{"formula": "NbTi", "sg": "#129", "xc": "a learned potential, on a structure that the potential relaxed and DFT didn't", "volume after relaxation with a machine-learning interatomic potential instead of DFT [Å^3/atom]": 17.61, "energy of formation ΔEf from a machine-learned interatomic potential at the geometry optimized with that potential rather than DFT [eV atom⁻¹]": 0.070, "machine-learned force field energy above the hull of competing phases (MLFF-optimised geometry, not optimised by DFT) [meV/atom]": 70}
{"formula": "Fe₂CdTe₄", "sg": "#121", "xc": "r²SCAN", "bulk elastic modulus [GPa]": 27}
{"formula": "zircon-type scandium phosphate", "sg": "#141", "measured": "optical gap = 7.5 eV (powder, exciton peak in VUV luminescence excitation spectrum)", "xc": "DD-r2SCANH", "theoretical energy band gap [eV]": 8.23}
{"formula": "Na6Cd2O2(O2)3", "sg": "R3m", "xc": "r2SCAN+rVV10", "mass density [g/cm^3]": 4.14, "ΔE vs. competing phases [meV/atom]": 65, "cohesive energy Ec [eV atom⁻¹]": 3.20}
{"formula": "Ca3O2", "sg": "Cmcm", "xc": "r²SCAN", "remark": "the magnetic order is undecided", "largest atom-resolved magnetic moment [μB]": 0.05, "Js [T]": 0.01, "magnitude of the spin polarization at the Fermi level [%]": 13}
{"formula": "Zr₃N", "sg": "#182", "case": "(303̄1) slab", "xc": "r²SCAN", "work function [eV]": 3.04}
{"formula": "Bi₅Lu₃Ba₇O₂₄", "sg": "#11", "xc": "r²SCAN", "magnetic moment per atom [μB per atom]": 0.00}
{"formula": "cubic antiperovskite AlLa₃N", "xc": "r²SCAN", "magnetic moment per atom [μB per atom]": 0.00}
{"formula": "Bi₄Zn₃NiSc", "sg": "#1", "xc": "r2SCAN+rVV10", "mass density [g/cm^3]": 8.89, "ΔE vs. competing phases [meV/atom]": 69, "cohesive energy Ec [eV atom⁻¹]": 2.92, "D(EF) [per eV per atom]": 0.26}
{"formula": "GaTi₃B₈", "sg": "#191", "xc": "r²SCAN", "formation energy from the elements [eV atom⁻¹]": -0.65}
{"formula": "InRh₂Sb", "sg": "#31", "xc": "r²SCAN", "mass density [g/cm^3]": 9.80, "ΔE vs. competing phases [meV/atom]": 80, "cohesive energy Ec [eV atom⁻¹]": 4.40, "D(EF) [per eV per atom]": 0.47}
{"formula": "Mg4Se3S", "sg": "R3m", "xc": "derived from diffusion Monte Carlo on cohesion (with LDA's fixed nodes) and from the RPA on formation and cohesion (on r2SCAN's orbitals)", "RPA underestimate of E_coh [eV atom⁻¹]": 0.19}